Computed values

HSE06 gives LaFeSnN (P4/nmm, No. 129) (AFM, alternating (001) planes) a maximum atom-resolved spin moment of 2.952 μ_B.
v2-sregTM predicts that CoNi4Fe3 (I4/mmm, No. 139) (lattice parameters set to CoPt4Fe3 values) has a maximum atom-resolved spin moment of 3.084 μ_B.
r2SCAN gives Cs2RbFeF6 (I4/m, No. 87) (in the ferromagnetic phase) a maximum atom-resolved spin moment of 4.264 μ_B.
PBEsol+SOC predicts that VPtAl (P63/mmc) (spins alternating (0001) planes) (remark: doubtful) has a maximum atom-resolved spin moment of 1.328 μ_B.
PBEsol predicts that MgMnW2O8 (P2, No. 3) (↑↑↓ spin order) has a maximum atom-resolved spin moment of 3.857 μ_B and a ΔE vs. the calculation with initially parallel spins of -20.83 meV per Mn atom.
HSE06 gives BaMoSe3 (P63/mmc, No. 194) (3 GPa) a maximum atom-resolved spin moment of 1.507 μ_B.
r²SCAN+rVV10 predicts that Mn2Cl2BrI (Cm, No. 8) (↑↑↓ spin order) has a maximum atom-resolved spin moment of 4.527 μ_B and a ΔE vs. the calculation with initially parallel spins of -1.615 meV per Mn atom.
PBEsol gives SrMnSeO6 (P312) (on the lattice of SrMnSO6) a maximum atom-resolved spin moment of 2.576 μ_B, an E_MCA (positive: easy axis, negative: easy plane) of 0.005 meV atom⁻¹, a MAE density (easy axis if positive) of 0.063 MJ/m³ and an orbital moment of the most magnetic element of -0.018 μ_B.
HSE06 gives vanadium monoselenide (P63/mmc, No. 194) ((10-10) in-plane biaxial strain of +1.2%) (remark: not the ground state) a maximum atom-resolved spin moment of 2.737 μ_B.
r2SCAN gives KNdO2 (R-3m, No. 166) a maximum atom-resolved spin moment of 2.677 μ_B.
r2SCAN predicts that barium iron tantalate (Fm-3m, No. 225) (P4/mmm atomic arrangement with 100% mixed pairs) (remark: not the ground state) has a maximum atom-resolved spin moment of 4.130 μ_B and an E − E(P4/mmm order, 33% unlike pairs) of -32.33 meV atom⁻¹.
HSE06 predicts that MnRuI6 (C2/m, No. 12) has a maximum atom-resolved spin moment of 4.496 μ_B.
optPBE-vdW gives CrPSiO (Pmc21, No. 26) (up-down-up-down spin configuration) a maximum atom-resolved spin moment of 3.736 μ_B and a magnetic energy difference ΔE vs. the FM-start calculation of -265.9 meV per Cr atom.
WC+U gives FrCrS2 (R-3m, No. 166) (moments aligned in the same direction) a maximum atom-resolved spin moment of 3.094 μ_B.
HSE06 predicts that FeIn2 (Fddd) (remark: not the ground state) has a maximum atom-resolved spin moment of 2.942 μ_B.
CAM-B3LYP gives MnN2S2 (P-3m1) a maximum atom-resolved spin moment of 3.370 μ_B.
PBEsol gives MgVF6 (C2/m) a maximum atom-resolved spin moment of 0.897 μ_B.
In experiments on CuCrO2 (R-3m), the ordered moment is 2.8 μB (for Cr, give or take 0.2, the largest moment of an elliptical helix, at 5 K, by neutron diffraction, on a single crystal). LDA predicts that cuprous chromite (P63/mmc, No. 194) ((0001) in-plane biaxial strain of +1.5%) has a maximum atom-resolved spin moment of 2.646 μ_B.
HSEsol gives Ba3Tb2O5Cl2 (I4/mmm) a maximum atom-resolved spin moment of 5.854 μ_B.
HSE06 gives cobalt metaphosphate (P-31m, No. 162) (remark: not the ground state) a maximum atom-resolved spin moment of 2.767 μ_B.
rVV10 gives TlCrO2Cl2 (Pmm2, No. 25) (AFM, alternating (001) planes) a maximum atom-resolved spin moment of 2.522 μ_B and an energy referenced to the state obtained from a ferromagnetic (FM) initial guess of -0.58 meV per Cr atom.
r2SCAN gives Rb2CrCl2Br2 (I4/mmm, No. 139) (AFM, alternating (110) planes) a maximum atom-resolved spin moment of 3.513 μ_B.
MS1 gives Ba2MnB2O6 (C2/m) (spins alternating (010) planes) a maximum atom-resolved spin moment of 4.572 μ_B and an energy difference ΔE with respect to the ferromagnetically initialised state of -8.38 meV per Mn atom.
B1WC predicts that Na2Mn3Cl8 (R-3m, No. 166) (↑↑↓ spin order) has a maximum atom-resolved spin moment of 4.521 μ_B and a ΔE vs. the calculation with initially parallel spins of -4.076 meV per Mn atom.